SrNiO2 (Cmcm) / DFT-r2SCAN / formation energy -2.04 eV per atom
CuPt-ordered Ga2AsP (R3m) / r2SCAN+rVV10 / density 4.79 g/cm³ / energy above competing phases 10 meV/atom / cohesive energy 3.64 eV/atom
KTaF6 (Fm-3m) / r2SCAN0 / volume 23.3 Å³ per atom
Gd3(BO3)S3 (P-1) / DFT-r2SCAN / volume 16.9 Å³ per atom [expt.: volume = 16.86 Å³/atom (293 K, diffraction)]
K3Li2Be6F17 (R3) / DFT-HSE06 / computed band gap 9.57 eV
V(BF4)F (C2/c) / r2SCAN+U / largest atomic moment 2.22 μB / magnetisation 0.00 T / lead of parallel spins over the best other order -2.3 meV per magnetic atom
Li2InGaS4 (Pc) / r2SCAN+rVV10 / volume 21.1 Å³ per atom
TaCoC (Pnma) / DFT-r2SCAN / shear modulus 124.9 GPa / Young's modulus 327 GPa
Ag3ReO5 (P-3) / DFT-r2SCAN / density 6.93 g/cm³ / energy above competing phases 113 meV/atom / cohesive energy 4.25 eV/atom
PtTiO4 (Imma) / DFT-HSE06 / computed least direct gap 3.35 eV / density 6.65 g/cm³ / energy above competing phases 166 meV/atom
Na2CrO4 (Fd-3m), compare: structure / RPBE / volume in RPBE 13.75 Å³ per atom / formation energy in RPBE -1.819 eV per atom [expt.: Na2CrO4 (Cmcm): volume = 13.84 Å³/atom (diffraction), formation enthalpy = -1.9873 eV/atom (298 K)]
BiCuSe2 (R-3m) / DFT-HSE06 / computed least direct gap 1.02 eV
MgIn2SiP4 (I-42m) / DFT-r2SCAN / formation energy -0.45 eV per atom
lithium tetrahydridoborate (LiBH4) (Pmn2_1) / a fit to the RPA's screening (on r2SCAN's bands) / inverse range of the screening 1.22 Å⁻¹
Ac2NiMnO6 (I4/mmm) / r2SCAN+U / formation energy -2.83 eV per atom
YUO4 (Fddd) / DFT-PBE / density 8.31 g/cm³ / energy above competing phases 12 meV/atom / cohesive energy 7.26 eV/atom
Hg2InF5 (C2/m) / DFT-HSE06 / computed band gap 3.56 eV
dicalcium ferrite (Ca2Fe2O5) (Pnma) / r2SCAN+U / largest altermagnetic splitting 0.03 eV / mean altermagnetic splitting 0.007 eV / lead of the best altermagnetic order over the best other 44.4 meV per magnetic atom
NaTi2Cl6 (R3) / r2SCAN+U+rVV10 (remark: the magnetic order is undecided) / net magnetic moment 0.33 μB per atom
KMnFeSe3 (C222_1) / DFT-r2SCAN / largest atomic moment 3.78 μB / magnetisation 0.00 T / lead of parallel spins over the best other order -494 meV per magnetic atom
MnFeCoSi6 (Pmm2) / DFT-r2SCAN / formation energy -0.23 eV per atom
NbCrH7 (C2/c) / DFT-r2SCAN / density 3.03 g/cm³ / energy above competing phases 85 meV/atom / cohesive energy 2.93 eV/atom
Rb2LiLaBr6 (Fm-3m) / DFT-r2SCAN / volume 35.4 Å³ per atom
NaCu4Sb2 (R-3m) / r2SCAN+rVV10 / density 6.69 g/cm³ / energy above competing phases 15 meV/atom / cohesive energy 3.43 eV/atom / states at Fermi level 0.24 per eV per atom
NaSrGa2Sn2 (P63/mmc), no spin / DFT-r2SCAN / bulk modulus 38 GPa
Rb3(OH)3·2H2O (P1) / r2SCAN+rVV10 / formation energy -1.34 eV per atom
yttrium oxide bromide (YOBr) (I4/mmm) / r2SCAN+D3 / net magnetic moment 0.00 μB per atom
strontium monoxide (SrO) (P6_3/mmc) / PBE0 / computed least direct gap 5.58 eV / density 5.06 g/cm³ [expt.: SrO (Fm-3m): smallest direct gap = 5.79 eV (at X, at an unstated temperature, by optical measurements, on a single crystal), density = 5.04 g/cm³]
Nb2Mo2O11 (C2) / DFT-HSE06 / computed least direct gap 3.58 eV
TiMn4ZnGa2 (I4_1/amd) / DFT-PBEsol / net magnetic moment 0.92 μB per atom
Gd2RuH6 (Fm-3m) / DFT-r2SCAN / volume 10.4 Å³ per atom
Cs6Fe4O9 (R-3) / r2SCAN+rVV10 / net magnetic moment 0.00 μB per atom